DFT results

Experiment gives unstrained GdCu5 (P6/mmm) a = 5.017, c = 4.129 Å (X-ray diffraction).
Task: estimate the DFT (PBEsol) result for CaCu5-type GdCu5 (under biaxial strain of -1% in the (0001) plane).
Answer: lattice constant a 4.937 Å, lattice constant c 4.060 Å, density 9.201 g/cm³, mean distance to the nearest neighbour 2.536 Å, shortest distance from Gd to its first shell of neighbours 2.851 Å and longest distance from Gd to its first shell of neighbours 3.196 Å

Q: What does DFT (r2SCAN) give for orthorhombic Pb2HfSnO6 [Pmm2, orthorhombic] (under biaxial strain of +1% in the (010) plane)?
A: The lattice constant a is 4.157 Å, the lattice constant b is 5.749 Å, the lattice constant c is 5.928 Å, the density is 9.467 g/cm³, the mean distance to the nearest neighbour is 2.112 Å and the shortest distance from Hf to its first shell of neighbours is 2.018 Å.

Q: What does DFT (PBEsol) give for orthorhombic PVO4 [Cmmm, orthorhombic]?
A: The lattice constant a is 6.164 Å, the lattice constant b is 6.264 Å, the lattice constant c is 2.662 Å, the density is 4.714 g/cm³, the mean distance to the nearest neighbour is 1.739 Å and the shortest distance from O to its first shell of neighbours is 1.660 Å.

Task: estimate the DFT (PBEsol) result for monoclinic IrRhPd2 [C2/m, monoclinic] (under uniaxial strain of -2% in the [001] direction).
Answer: lattice constant a 9.023 Å, lattice constant b 2.738 Å, lattice constant c 4.605 Å, density 15.07 g/cm³, mean distance to the nearest neighbour 2.676 Å and shortest distance from Pd to its first shell of neighbours 2.674 Å

Measurements on unstrained ZrCo6Ge6 (P6/mmm) find a = 5.061, c = 7.808 Å (diffraction) and a density of 8.45 g/cm³.
Q: What does DFT (LDA) give for hexagonal ZrCo6Ge6 [P6/mmm, hexagonal] (under biaxial strain of +0.8% in the (11-20) plane)?
A: The lattice constant a is 4.972 Å, the lattice constant c is 7.674 Å, the density is 8.962 g/cm³, the mean distance to the nearest neighbour is 2.419 Å, the shortest distance from Co to its first shell of neighbours is 2.389 Å and the longest distance from Co to its first shell of neighbours is 2.579 Å.

Task: estimate the DFT (r2SCAN) result for Hf2ZrMoN4 [P4mm] (at 6 GPa).
Answer: lattice constant a 3.156 Å, lattice constant c 8.955 Å, density 11.17 g/cm³, mean distance to the nearest neighbour 2.163 Å, shortest distance from N to its first shell of neighbours 2.075 Å and longest distance from N to its first shell of neighbours 2.412 Å

In the lab, unstrained ZnO (P63mc) shows a density of 5.66 g/cm³ (300 K). In the lab, unstrained ZnO (zinc-blende, F-43m) shows a = 4.47 Å.
Q: What does DFT (PBE) give for cubic zinc oxide [F-43m, cubic] (under biaxial strain of +2% in the (111) plane)?
A: The lattice constant a is 4.656 Å, the density is 5.358 g/cm³, the mean distance to the nearest neighbour is 2.008 Å, the shortest distance from O to its first shell of neighbours is 2.008 Å, the longest distance from O to its first shell of neighbours is 2.019 Å and the strain normal to the (111) plane is -1.596 %.

Task: estimate the DFT (PBE) result for trigonal GeSi3O8 [P3, trigonal].
Answer: lattice constant a 5.116 Å, lattice constant c 8.844 Å, density 2.359 g/cm³, mean distance to the nearest neighbour 1.642 Å, shortest distance from O to its first shell of neighbours 1.623 Å and longest distance from O to its first shell of neighbours 1.765 Å

Q: What does PBE+D3(BJ) give for monoclinic W2Se3S [Cm, monoclinic] (under biaxial strain of -3% in the (100) plane)?
A: The lattice constant a is 12.98 Å, the lattice constant b is 3.155 Å, the lattice constant c is 5.461 Å, the density is 9.545 g/cm³, the mean distance to the nearest neighbour is 2.454 Å and the shortest distance from Se to its first shell of neighbours is 2.513 Å.

Task: estimate the DFT (PBE) result for rhombohedral Tm2Ni6In3 [R-3c, rhombohedral].
Answer: lattice constant a 7.190 Å and lattice constant c 24.38 Å

Q: What does DFT (PBEsol) give for hexagonal WMoN2 [P6_3/mmc, hexagonal] (under biaxial strain of +0.8% in the (0001) plane)?
A: The lattice constant a is 2.854 Å, the lattice constant c is 11.38 Å, the density is 12.74 g/cm³, the mean distance to the nearest neighbour is 2.165 Å, the shortest distance from W to its first shell of neighbours is 2.200 Å and the longest distance from W to its first shell of neighbours is 2.200 Å.

Q: What does DFT (PBEsol) give for monoclinic Ga6Se7 [P2_1/m, monoclinic]?
A: The lattice constant a is 8.785 Å, the lattice constant b is 3.825 Å, the lattice constant c is 16.59 Å, the density is 5.870 g/cm³, the mean distance to the nearest neighbour is 2.545 Å and the β of the conventional cell is 99.77 °.

Experimentally, Ag3Sb (Pmm2) has a = 3.008, b = 4.828, c = 5.214 Å (on the paper's own axes) and a density of 9.74 g/cm³ (dyscrasite).
Task: estimate the DFT (r2SCAN) result for orthorhombic Ag3Sb [Pmm2, orthorhombic].
Answer: lattice constant a 3.242 Å, lattice constant b 4.709 Å, lattice constant c 5.162 Å, density 9.385 g/cm³, mean distance to the nearest neighbour 2.919 Å and shortest distance from Ag to its first shell of neighbours 2.896 Å

Q: What does PBE+U give for orthorhombic Gd2Rh3Ga9 [Cmcm, orthorhombic]?
A: The lattice constant a is 13.12 Å, the lattice constant b is 7.624 Å and the lattice constant c is 9.585 Å.

In the lab, VNi3 (TiAl3 type (DO22), I4/mmm) at ambient pressure shows a = 3.55 Å.
Q: What does DFT (PBEsol) give for D022 VNi3 (under an applied pressure of 6 GPa)?
A: The lattice constant a is 3.453 Å, the lattice constant c is 7.054 Å, the density is 8.967 g/cm³, the mean distance to the nearest neighbour is 2.441 Å, the shortest distance from Ni to its first shell of neighbours is 2.441 Å and the longest distance from Ni to its first shell of neighbours is 2.468 Å.

Q: What does DFT (PBEsol) give for monoclinic In2Ga8As5Sb5 [Cm, monoclinic] (under biaxial strain of +1% in the (001) plane)?
A: The lattice constant a is 34.92 Å, the lattice constant b is 4.275 Å, the lattice constant c is 7.252 Å, the density is 5.449 g/cm³, the mean distance to the nearest neighbour is 2.533 Å and the shortest distance from As to its first shell of neighbours is 2.445 Å.